Simulation summary

The (110) surface of fcc Ca in Fm-3m (5.8 Å film) was studied in GGA-PBEsol, where its density of states within about 0.2 eV of the Fermi level equals 1.621 states/eV per atom.
The neutral point defect Ta_Nb in trigonal TaNbC in P3m1, #156 (cell size N_atoms = 27) was studied in r²SCAN, where its mean outward shift of the defect site's first shell of neighbours equals -0.009 Å and its largest shift of a host atom equals 0.009 Å.
The point defect Hf_V (site 2 of 2) in a sheet of V₂MoO₈ (on 1 of 6 sublattice sites) was studied in HSE, where its calculated gap between filled and empty levels equals 2.775 eV, its net spin moment of the cell equals 1 μB and its largest spin moment on one atom equals 0.736 μB.
The point defect Hf_Ti in anatase titania in I4₁/amd, #141 (on 1 of 10 sublattice sites) was studied in GGA-PBEsol, where its lattice constant a equals 3.792 Å, its lattice constant c equals 9.675 Å, its mean distance from the doped site to its 6 nearest neighbours equals 2.042 Å and its change in volume per atom equals 2.158 %.
Within HSE06@PBE, the neutral point defect Te_As in a sheet of As₂Te₃ (arsenic tritelluride) (cell size N_atoms = 30) is found to have a calculated widest gap near the Fermi level of 0.963 eV, a calculated gap between filled and empty levels of 0.963 eV, a net spin moment of the cell of 1 μB and a largest spin moment on one atom of 0.203 μB.
Within PBE+D3(BJ), orthorhombic LiC(010) in Immm, #71 (21.7 Å thick film) is found to have an electron affinity of 3.59 eV.
Within DFT-LDA, rhombohedral MgZnO₂(112̄0) in R3̄m, #166 (4.5 Å thick film) is found to have a calculated smallest direct gap of 0.334 eV. As measured, MgZnO2 (alloy, P63mc) has a band gap of 4.5 eV (film).
body-centered cubic tantalum metal(001) (10.0 Å thick film) was studied in r²SCAN, where its work function equals 3.78 eV. Measurements on the (001) surface of Ta (Im-3m) find a work function of 4.15 eV (single crystal, (001) face).